Simulation summary

Within PBE, GaAl4P5 in I-4m2, #119 (-0.5% biaxial strain parallel to (001)) is found to have an atomic volume of 21 Å^3/atom.

hcp Re in P63/mmc (-1.6% uniaxial strain along [1-100]) was studied in EAM (force field), where its lowest optical phonon frequency at Γ (imaginary shown as negative) equals 122.9 cm^-1.

Within PET-OMat-S (machine-learned potential), MoAl3 in I4/mmm, #139 is found to have a lowest optical phonon frequency at Γ (imaginary shown as negative) of 181.3 cm^-1.

baddeleyite-type TaNO ([001] axis strained by -3.6%, remaining dimensions unchanged) was studied in PBE, where its electron band mass equals 0.84 m₀.

Within PBE, CsLaNb2O7 in P4/mmm, #123 ([100] axis strained by +2%, remaining dimensions unchanged) is found to have a ΔE vs. the undeformed cell of 3.878 meV atom⁻¹ and a uniaxial stress σ (positive in tension) of 4.107 GPa.

SnS in Pnma, #62 (-2.4% biaxial strain parallel to (010)) was studied in PBEsol, where its atomic volume equals 23 Å^3/atom. As measured, unstrained SnS (Pnma) has a volume of 24.19 Å³/atom (diffraction).

Co7Pd3 in P3m1, #156 (+0.5% uniaxial strain parallel to [1-100]) was studied in PBE, where its average transverse strain equals -0.155 %.

Within r2SCAN, MgAl2 in Cmcm, #63 is found to have a ρ of 2.433 g/cm^3, an avg. NN distance r_NN of 2.891 angstrom, an a of 4.151 angstrom, a cell length b of 12.47 angstrom, a cell length c of 4.127 angstrom and an average distance from the Mg site to its 12 nearest neighbors of 2.942 angstrom.

NbSiC2 in P63mc was studied in PBE, where its mean density of states in a window of roughly ±0.2 eV centred on E_F equals 0.430 states/eV per atom.

Within revTPSS, TiVGeSi3 in C2 (remark: doubtful: it includes the strain energy of another functional's geometry) is found to have an E_f of -0.6 eV atom⁻¹.

Within PET-MAD-S 1.6 (machine-learned potential), Ge7C in P3m1, #156 (-1.6% biaxial strain parallel to (0001)) is found to have an atomic volume of 20 Å^3/atom.

Pb4SnSe5 in I4/mmm, #139 (shear strain of +1.5% between the [100] and [001] directions) was studied in PBEsol, where its ΔE vs. the undeformed cell equals 0.326 meV atom⁻¹ and its shear stress component equals 0.250 GPa.

Within PET-OMAD-S (machine-learned potential), rutile GeO2 is found to have an atomic volume of 9 Å^3/atom. As measured, it has a volume of 9.21 Å³/atom (diffraction).

Within rVV10, a sheet of Bi2Al2As3I3 (on the lattice of Bi2Al2As3Br3) (remark: doubtful) is found to have an E_vac − E_CBM of 4.2 eV.

Within GW (G0W0 from PBE), HfSiO4 in P-4m2 (at 20 GPa) is found to have a calculated VBM–CBM gap of 3.9 eV. In experiments on HfSiO4 (amorphous) at ambient pressure, the band gap is 6.0 eV.

Within PBE, BiPd in Cmc21 is found to have an a of 8.919 angstrom, a cell length b of 7.305 angstrom, a cell length c of 10.76 angstrom, a ρ of 11.95 g/cm^3, an avg. NN distance r_NN of 2.899 angstrom and a minimum Pd–neighbor distance d_min of 2.890 angstrom. When it is measured, a = 8.707, b = 7.203, c = 10.662 Å (diffraction, on the paper's own axes). When BiPd (sobolevskite, P63/mmc) is measured, the density is 11.88 g/cm³ (X-ray density).

Within PBEsol, zinc-blende SiGe (-1% biaxial strain parallel to (001)) is found to have an atomic volume of 21 Å^3/atom.

Within PBE, delafossite AuAlO2 in R-3m, #166 (remark: doubtful) is found to have a mean density of states in a window of roughly ±0.2 eV centred on E_F of 0.040 states/eV per atom.

Within GW (G0W0 from PBE), Na3SbS4 in I-43m (+2% uniaxial strain along [111]) is found to have a calculated VBM–CBM gap of 3.4 eV.

IrPt in R-3m, #166 (+1.5% biaxial strain parallel to (10-10)) was studied in r2SCAN, where its lowest optical phonon frequency at Γ (imaginary shown as negative) equals 102.1 cm^-1.

SnSi7C8 in Pm, #6 (shear strain of +4.5% between the [010] and [100] directions) was studied in GFN1-xTB (tight binding), where its electron band mass equals 0.54 m₀.

Within revPBE+D3(BJ), Ag5PS4I2 in Amm2, #38 is found to have a calculated VBM–CBM gap of 1.0 eV.

AuMn in Pm-3m, #221 was studied in PET-OMat-S (machine-learned potential) (remark: not the ground state), where its bulk elastic modulus equals 104 GPa.

Within PBE, TiVO4 in Cmmm, #65 is found to have an atomic volume of 10 Å^3/atom.

Within PBEsol, Ti2WMoAl12 in I4/mmm, #139 (at 6 GPa) is found to have a calculated VBM–CBM gap of 0.0 eV.

CoNiSi2 in Pmn2_1, #31 was studied in PW91, where its calculated VBM–CBM gap equals 0.0 eV.

LaLuSe3 in C2/m, #12 was studied in r2SCAN, where its ρ equals 6.421 g/cm^3, its avg. NN distance r_NN equals 2.794 angstrom, its a equals 18.83 angstrom, its cell length b equals 4.305 angstrom, its cell length c equals 7.630 angstrom and its conventional-cell β equals 112.9 degrees.

Ba3SeTe2 in P-6m2, #187 was studied in PBEsol, where its ε_s equals 13.

PbCd2F6 in I4/mmm (+3% biaxial strain in the (001) plane, other dimensions held) was studied in HSE06@PBE, where its calculated VBM–CBM gap equals 3.9 eV.

Within HSE06, Al4PAsSb2 in P3m1 (on the lattice of Ga4PAsSb2) is found to have a calculated VBM–CBM gap of 0.9 eV.

rutile TiO2 in P4_2/mnm, #136 (+1.5% uniaxial strain parallel to [110]) was studied in MACE-MPA-0 (machine-learned potential), where its atomic volume equals 11 Å^3/atom. Experiment gives unstrained TiO2 (P42/mnm) a volume of 10.41 Å³/atom (diffraction).

cubic Laves phase LaMg2 was studied in rSCAN, where its E_f equals -0.2 eV atom⁻¹.